Computed values

Task: estimate the hybrid DFT (HSE06) result for Na3Bi (sodium bismuthide) (space group Fm-3m).
Answer: calculated least direct gap 0.20 eV
Experimentally, Na3Bi (P63/mmc) has a band gap of 0.3 eV (film, 2 layers, 5 K, scanning tunnelling spectroscopy).

Q: What does hybrid DFT (HSE06) give for Ba2BeH6 (space group P3m1)?
A: The calculated least direct gap is 3.79 eV.

Task: estimate the hybrid DFT (HSE06) result for Ca3WO6 (tricalcium tungstate) (space group R3).
Answer: calculated least direct gap 5.08 eV

Q: What does hybrid DFT (HSE06) give for LiCuTiBr6 (space group P1)?
A: The calculated least direct gap is 1.95 eV.

Q: What does hybrid DFT (HSE06) give for Li4SiSe4 (space group I-42m)?
A: The calculated least direct gap is 4.09 eV.

Q: What does DFT (r2SCAN) give for Y3SiTe6 (space group Cccm)?
A: The calculated least direct gap is 1.16 eV.

Task: estimate the hybrid DFT (HSE06) result for La2O2Te (lanthanum oxytelluride) (space group I4/mmm).
Answer: calculated least direct gap 3.06 eV, density 6.52 g/cm³ and energy above competing phases -205 meV/atom

Q: What does hybrid DFT (HSE06) give for Li2ThTeO6 (space group P21)?
A: The calculated least direct gap is 5.20 eV.

Task: estimate the hybrid DFT (HSE06) result for Ba3Ir(CN)3 (space group P63/m).
Answer: calculated least direct gap 1.72 eV

Task: estimate the HSEsol result for Li2BeF4 (lithium tetrafluoroberyllate) (space group I-42m).
Answer: calculated least direct gap 10.50 eV, density 2.21 g/cm³ and energy above competing phases 17 meV/atom

Q: What does r2SCANh give for Mg5CdS6 (space group P-3m1)?
A: The calculated least direct gap is 3.62 eV, the density is 3.27 g/cm³ and the energy above competing phases is 24 meV/atom.

Q: What does hybrid DFT (HSE06) give for Sm2SnS5 (space group Pbam) (remark: 4f levels left out)?
A: The calculated least direct gap is 0.82 eV.

Q: What does hybrid DFT (HSE06) give for rock salt strontium telluride (space group Fm-3m)?
A: The calculated least direct gap is 3.29 eV.
When it is measured, the smallest direct gap is 3.6 eV (optical spectroscopy).

Task: estimate the hybrid DFT (HSE06) result for Na3LiRe4O16 (space group P1).
Answer: calculated least direct gap 6.06 eV, calculated band gap with spin-orbit coupling 6.04 eV, density 3.99 g/cm³ and energy above competing phases 3 meV/atom

Task: estimate the hybrid DFT (HSE06) result for K2CaBeF6 (space group Fm-3m).
Answer: calculated least direct gap 9.51 eV

Q: What does hybrid DFT (HSE06) give for CsC2N3 (cesium dicyanamide) (space group R3)?
A: The calculated least direct gap is 3.48 eV.

Q: What does hybrid DFT (HSE06) give for Ba(BF4)2 (space group P422)?
A: The calculated least direct gap is 9.52 eV.

Q: What does hybrid DFT (HSE06) give for NaSrAs (space group P-62m)?
A: The calculated least direct gap is 1.60 eV.

Task: estimate the r2SCAN+rVV10 result for TcCl4 (space group Pbca).
Answer: calculated least direct gap 1.59 eV

Task: estimate the r2SCAN+D4 result for LaBi3O4Te2 (space group C2/m).
Answer: calculated least direct gap 0.69 eV

Q: What does hybrid DFT (HSE06) give for YZnPSe (space group P63mc)?
A: The calculated least direct gap is 2.67 eV.

Task: estimate the hybrid DFT (HSE06) result for NdPS4 (space group I41/acd) (remark: 4f levels left out).
Answer: calculated least direct gap 3.32 eV

Q: What does DFT (r2SCAN) give for SrReO3 (space group Pm-3m)?
A: The calculated least direct gap is 1.65 eV.

Task: estimate the hybrid DFT (HSE06) result for LiScZrO4 (space group P2/c).
Answer: calculated least direct gap 5.81 eV